compound & space group & case & expt. & functional & remark & result \\
\hline
GeSe₂ & #166 & - & - & rev-vdW-DF2 & - & D(E) averaged from about 0.2 eV below to about 0.2 eV above EF 0.492 states/eV per atom; mean magnitude of the group velocity on the Fermi surface 3.456 10⁵ m/s \\
Rh-Pt compound RhPt₃ & #221 & (001) biaxial strain, ε = +1.2% & - & HISS & - & D(E) averaged from about 0.2 eV below to about 0.2 eV above EF 1.188 states/eV per atom; mean magnitude of the group velocity on the Fermi surface 4.099 10⁵ m/s; energy difference ΔE with respect to the unstrained lattice 0.523 meV atom⁻¹; average of the two in-plane principal stresses (tension taken as positive) 1.032 GPa \\
Re3Cr2 & P4/mmm & - & - & mBEEF & - & D(E) averaged from about 0.2 eV below to about 0.2 eV above EF 0.939 states/eV per atom \\
Y-Cr-Ni compound YCr₃Ni₂ & #191 & - & - & PBEsol & doubtful & D(E) averaged from about 0.2 eV below to about 0.2 eV above EF 1.410 states/eV per atom \\
U2TlSe6 & Immm & +3.6% biaxial strain in the (001) plane & - & OFR2 & - & D(E) averaged from about 0.2 eV below to about 0.2 eV above EF 0.807 states/eV per atom; spin polarization around the Fermi energy 85.71 %; max. atomic spin moment ms 1.855 μ_B \\
CaYB₂S₆ & #148 & pressure: 2 GPa & - & LDA & - & D(E) averaged from about 0.2 eV below to about 0.2 eV above EF 0.684 states/eV per atom \\
La3LuBiSb3 & Amm2 & +1.5% biaxial strain in the (001) plane & - & PBEsol & - & D(E) averaged from about 0.2 eV below to about 0.2 eV above EF 0.150 states/eV per atom; energy difference ΔE with respect to the unstrained lattice 4.554 meV atom⁻¹; average of the two in-plane principal stresses (tension taken as positive) 1.514 GPa \\
L10 CoPt & P4/mmm & -0.5% uniaxial strain along [001] & CoPt (P4/mmm): ordered moment = 1.7 μB (for Co, on a powder) & HSE06 & - & D(E) averaged from about 0.2 eV below to about 0.2 eV above EF 0.418 states/eV per atom; spin polarization around the Fermi energy -46.01 %; max. atomic spin moment ms 2.351 μ_B \\
gallium aluminum antimonide (Ga₂AlSb₃) & #22 & - & - & PBEsol & - & D(E) averaged from about 0.2 eV below to about 0.2 eV above EF 0.371 states/eV per atom \\
ZrNb₂SiC₄ & #156 & - & - & r2SCAN & - & D(E) averaged from about 0.2 eV below to about 0.2 eV above EF 0.185 states/eV per atom \\
Ti-Mo-Al compound Ti₃MoAl₂ & #123 & pressure: 6 GPa & - & PBEsol & - & D(E) averaged from about 0.2 eV below to about 0.2 eV above EF 0.640 states/eV per atom \\
Rh-Ag-Cu compound Rh₄AgCu & #38 & at the lattice parameters of Co₄AgCu & - & r²SCAN+rVV10 & - & D(E) averaged from about 0.2 eV below to about 0.2 eV above EF 1.359 states/eV per atom \\
wurtzite MnTe & P63mc & +2% biaxial strain in the (10-10) plane, other dimensions held & unstrained MnTe (NiAs type, P63/mmc): ordered moment = 5 μB (for Mn) & LDA & not the ground state & D(E) averaged from about 0.2 eV below to about 0.2 eV above EF 0.685 states/eV per atom; mean magnitude of the group velocity on the Fermi surface 1.200 10⁵ m/s; spin polarization around the Fermi energy -76.25 %; max. atomic spin moment ms 4.221 μ_B \\
plutonium selenide (PuSe₂) & #129 & +1.5% (001) biaxial strain, out-of-plane dimension fixed & - & HSE06 & - & D(E) averaged from about 0.2 eV below to about 0.2 eV above EF 0.160 states/eV per atom; spin polarization around the Fermi energy 18.36 %; max. atomic spin moment ms 4.791 μ_B \\
HfTa3Cr4 & P4/mmm & - & - & SG4 & - & D(E) averaged from about 0.2 eV below to about 0.2 eV above EF 1.308 states/eV per atom \\
yttrium osmium platinum silicide (Y₂OsPt₃Si₄) & #115 & (001) biaxial strain, ε = -1.2% & - & HSE06 & - & D(E) averaged from about 0.2 eV below to about 0.2 eV above EF 0.248 states/eV per atom; energy difference ΔE with respect to the unstrained lattice 4.266 meV atom⁻¹; average of the two in-plane principal stresses (tension taken as positive) -3.389 GPa \\
Y-Ni-Cu compound YNiCu & #51 & - & - & LDA & - & D(E) averaged from about 0.2 eV below to about 0.2 eV above EF 0.646 states/eV per atom \\
Sc₆C₂N & #12 & - & - & r2SCAN & - & D(E) averaged from about 0.2 eV below to about 0.2 eV above EF 0.464 states/eV per atom \\
RbAmO₂F₂ & #166 & (11-20) biaxial strain, ε = +0.75% & - & PBEsol & doubtful & D(E) averaged from about 0.2 eV below to about 0.2 eV above EF 0.937 states/eV per atom; spin polarization around the Fermi energy 100 % \\
rock-salt ScN & Fm-3m & +1.5% biaxial strain in the (110) plane, other dimensions held & - & TPSS & - & D(E) averaged from about 0.2 eV below to about 0.2 eV above EF 0.019 states/eV per atom \\
Lu₂AsO₂ & #139 & - & - & r2SCAN & - & D(E) averaged from about 0.2 eV below to about 0.2 eV above EF 0.141 states/eV per atom; G_VRH 29.71 GPa; aggregate Young's modulus Y (VRH) 80.13 GPa; elastic constant C11 168.5 GPa; elastic constant C12 84.90 GPa; elastic constant C13 34.25 GPa \\
Zr-Sc-Ag compound ZrScAg₈ & #12 & - & - & LDA & - & D(E) averaged from about 0.2 eV below to about 0.2 eV above EF 0.499 states/eV per atom \\
cobalt germanide (CoGe₂) & #12 & - & - & HSE03 & - & D(E) averaged from about 0.2 eV below to about 0.2 eV above EF 0.344 states/eV per atom \\
titanium chromium phosphide (TiCrP) & #189 & (0001) biaxial strain, ε = +2.4% & - & PBEsol & - & D(E) averaged from about 0.2 eV below to about 0.2 eV above EF 0.506 states/eV per atom; energy difference ΔE with respect to the unstrained lattice 18.39 meV atom⁻¹; average of the two in-plane principal stresses (tension taken as positive) 9.747 GPa \\
yttrium cobalt nickel silicide (Y₂CoNi₄Si₃) & #115 & - & - & PBEsol & - & D(E) averaged from about 0.2 eV below to about 0.2 eV above EF 0.826 states/eV per atom; spin polarization around the Fermi energy -21.04 %; max. atomic spin moment ms 1.493 μ_B \\
tin sulfide (SnS) & #63 & at the lattice parameters of ZnS & - & LDA & - & D(E) averaged from about 0.2 eV below to about 0.2 eV above EF 0.401 states/eV per atom; mean magnitude of the group velocity on the Fermi surface 5.575 10⁵ m/s \\
Ti-Pd-Cu compound Ti₄PdCu & #97 & - & - & vdW-DF2 & - & D(E) averaged from about 0.2 eV below to about 0.2 eV above EF 1.631 states/eV per atom; total energy with respect to the P4/mmm structure 152.4 meV atom⁻¹ \\
Fe-Ni-Mn compound Fe₄Ni₃Mn & #47 & - & - & PBEsol & doubtful & D(E) averaged from about 0.2 eV below to about 0.2 eV above EF 0.724 states/eV per atom; spin polarization around the Fermi energy -34.54 %; G_VRH 115.4 GPa; aggregate Young's modulus Y (VRH) 290.5 GPa; max. atomic spin moment ms 2.506 μ_B; Voigt-Reuss-Hill Poisson ratio ν_VRH 0.258 \\
LaRuMnSi2 & I-4m2 & - & - & HSE12s & - & D(E) averaged from about 0.2 eV below to about 0.2 eV above EF 0.273 states/eV per atom; spin polarization around the Fermi energy 10.87 %; max. atomic spin moment ms 3.924 μ_B \\
Cu₃PTe₄ & #215 & - & - & HSE06 & - & D(E) averaged from about 0.2 eV below to about 0.2 eV above EF 0.183 states/eV per atom \\
Hf2Mn3Ga & R-3m & - & - & r2SCAN & - & D(E) averaged from about 0.2 eV below to about 0.2 eV above EF 0.781 states/eV per atom \\
Mn4CoAl5 & P4/mmm & +0.5% biaxial strain in the (001) plane & - & PBEsol & - & D(E) averaged from about 0.2 eV below to about 0.2 eV above EF 0.478 states/eV per atom; spin polarization around the Fermi energy -27.59 %; max. atomic spin moment ms 2.228 μ_B; energy difference ΔE with respect to the unstrained lattice 0.344 meV atom⁻¹; average of the two in-plane principal stresses (tension taken as positive) 0.903 GPa \\